First-principles data

Measurements on Cs2Hg6S7 (P42nm) find a volume of 27.62 Å³/atom (215 K, diffraction). With vdW-DF-cx, we obtain for Cs2Hg6S7 (cesium mercury sulfide) (P42nm) an atomic volume of 27.2 A^3/atom.

With GGA-PBEsol, we obtain for CeCoIn5 intermetallic (P4/mmm) a net magnetization of 0.11 Bohr magnetons per atom.

Calculations on C15 HfZn2 (Fd-3m) with BLYP yield a formation energy per atom of -0.13 eV per atom.

Experimentally, LaTi2Al20 (Fd-3m) has a volume of 17.52 Å³/atom (298 K, diffraction). Calculations on LaTi2Al20 intermetallic (Fd-3m) with vdW-DF2 yield an atomic volume of 18.1 A^3/atom.

Experimentally, SbSI (Pnma) has a volume of 29.73 Å³/atom (diffraction). With BLYP, we obtain for paraelectric SbSI (Pnma) (remark: it relaxed far from the starting structure) an atomic volume of 56.4 A^3/atom.

In the lab, SbSBr (Pnma) shows a = 8.178, b = 3.934, c = 9.7 Å (diffraction, on the paper's own axes). Calculations on antimony sulfobromide (Pnma) with GGA-PBEsol yield a unit-cell parameter a of 8.157 Å, a unit cell dimension b of 3.911 Å and a cell parameter along the c axis of 9.856 Å.

Calculations on bismuth tantalate (Pnna) (on the r2SCAN structure) with r2SCAN with independent particles and HSE06's gap, at 589 nm yield a refractive index of 2.29 and a birefringence Δn of 0.0375.

In experiments on PtFe3 (Pm-3m), a = 3.87 Å (diffraction). With GGA-PBEsol, we obtain for L12 PtFe3 (Pm-3m) a unit-cell parameter a of 3.630 Å.